Calculated properties

Q: What does HSE give for BaPdS<sub>2</sub> in Cmcm, #63 (remark: doubtful)?
A: The reciprocal of the direction-averaged inverse hole effective mass is 1.442 m_e.

Q: What does r²SCAN give for WFeB2 in Pnma?
A: The density is 11.88 g/cm^3, the average nearest-neighbor distance is 1.972 angstrom, the a is 5.217 angstrom, the length of lattice vector b is 3.187 angstrom, the c lattice constant is 8.787 angstrom and the mean distance between the tungsten site and the 14 closest atoms is 2.528 angstrom.

Task: estimate the HSE result for Y9Al3SO2 in P-3m1.
Answer: mean density of states in a window of roughly ±0.4 eV centred on E<sub>F</sub> 0.551 states/eV per atom

Task: estimate the r²SCAN result for Zr<sub>2</sub>W<sub>3</sub>TiC<sub>6</sub> in P4mm, #99.
Answer: mean density of states in a window of roughly ±0.4 eV centred on E<sub>F</sub> 0.368 states/eV per atom

Q: What does HSE give for Hg2Cd3S3Se2 in Imm2?
A: The formation energy from the elements is -0.5 eV per atom.

Task: estimate the SevenNet-0 (machine-learned potential) result for NbCo3Al2 in P4/mmm.
Answer: cell volume per atom 13 Å^3/atom

Task: estimate the HSE result for Sr<sub>2</sub>OsBiO<sub>6</sub> in R-3, #148.
Answer: magnetization M 0.3 μB per atom

Q: What does r²SCAN+rVV10 give for AuTlBr<sub>4</sub> in C2/m, #12?
A: The conduction-band effective mass is 0.64 m_e.

Q: What does r²SCAN give for Ti<sub>3</sub>AuIn<sub>2</sub> in P4/mmm, #123 (under biaxial strain of +3% in the (001) plane, other dimensions fixed)?
A: The mean density of states in a window of roughly ±0.2 eV centred on E<sub>F</sub> is 0.900 states/eV per atom, the E<sub>strained</sub> − E<sub>unstrained</sub> is 23.91 meV/atom and the average in-plane stress (σ<sub>xx</sub> + σ<sub>yy</sub>)/2 (tensile > 0) is 6.891 GPa.

Task: estimate the r²SCAN result for NbAu<sub>6</sub>Zn in P4/mmm, #123.
Answer: theoretical electronic band gap 0.0 eV

Q: What does PBEsol+DMFT give for MoPO₅ in No. 15?
A: The largest screened d-shell local moment in the paramagnetic phase is 0.711 μ_B, the maximum instantaneous local moment of a d shell is 1.677 μ_B and the effective mass enhancement is 1.852.

Q: What does MS2 give for CdCoOS in P4/nmm, #129?
A: The magnetization M is 0.6 μB per atom.

Q: What does GGA-PBEsol give for Fe<sub>2</sub>NiPb in P4/mmm, #123?
A: The wavenumber of the lowest-lying optical phonon at the Brillouin zone centre (negative if imaginary) is 96.26 cm-1.

Q: What does r²SCAN0 give for Ba<sub>2</sub>GeTe<sub>3</sub> in P-3m1, #164 (in the Ba<sub>2</sub>SnTe<sub>3</sub> lattice)?
A: The theoretical direct band gap is 2.588 eV.

Task: estimate the r²SCAN+D3(BJ) result for hexaiodobenzene (C<sub>6</sub>I<sub>6</sub>).
Answer: conduction-band effective mass 0.65 m_e

Q: What does HSE give for K<sub>2</sub>Ca<sub>2</sub>SbBi in P4mm, #99?
A: The formation energy from the elements is -0.9 eV per atom.

Task: estimate the HSE06+D3 result for carbon disulfide in Pnma, #62.
Answer: theoretical electronic band gap 4.2 eV

Task: estimate the PBEsol+DMFT result for FePt<sub>2</sub>Mn in Pmmm, #47 (remark: not the ground state).
Answer: theoretical electronic band gap 0.0 eV

Task: estimate the PET-OMat-S (machine-learned potential) result for EuMg<sub>2</sub>Ge<sub>2</sub> in I4/mmm, #139.
Answer: cell volume per atom 23 Å^3/atom

Task: estimate the PBEsol+DMFT result for YCo<sub>2</sub>B<sub>2</sub> in I4/mmm, #139.
Answer: largest screened d-shell local moment in the paramagnetic phase 0.057 μ_B, maximum instantaneous local moment of a d shell 1.408 μ_B and effective mass enhancement 1.145

Measurements on Sr2CrSbO6 (C2/m) find b = 5.578 Å (295 K, X-ray and neutron powder diffraction, on the paper's own axes).
Q: What does GGA-PBEsol give for Sr<sub>2</sub>CrSbO<sub>6</sub> in C2/m, #12 (FM configuration)?
A: The a is 9.620 angstrom, the length of lattice vector b is 5.546 angstrom, the c lattice constant is 5.610 angstrom, the density is 6.073 g/cm^3 and the average nearest-neighbor distance is 2.084 angstrom.

As measured, unstrained BaZrO3 (Pm-3m) has a Poisson's ratio of 0.237 (polycrystal, 96% dense, 298 K) and a Debye temperature of 544 K (from elastic constants, ultrasonic pulse echo).
Task: estimate the HSE result for barium zirconate in R-3, #148 (in the SrZrO<sub>3</sub> lattice).
Answer: elastic stiffness c33 149.0 GPa, elastic stiffness c44 43.43 GPa, polycrystalline Poisson's ratio ν (Hill average) 0.341, isotropic aggregate V<sub>P</sub> 5.696 km/s, polycrystalline shear wave velocity 2.800 km/s and θ<sub>D</sub> from the mean sound velocity 379.9 K

Task: estimate the r²SCAN result for SrGe<sub>2</sub>Sb<sub>2</sub> in R-3m, #166.
Answer: density 5.525 g/cm^3, average nearest-neighbor distance 2.898 angstrom, a 4.275 angstrom, c lattice constant 27.14 angstrom and mean distance between the germanium site and the 6 closest atoms 2.969 angstrom

Task: estimate the DFT-LDA result for Co3GaAl2In in C2/m.
Answer: mean density of states in a window of roughly ±0.2 eV centred on E<sub>F</sub> 0.662 states/eV per atom, spin polarization near E<sub>F</sub> -8.52 % and maximum atom-resolved spin moment 0.193 μ_B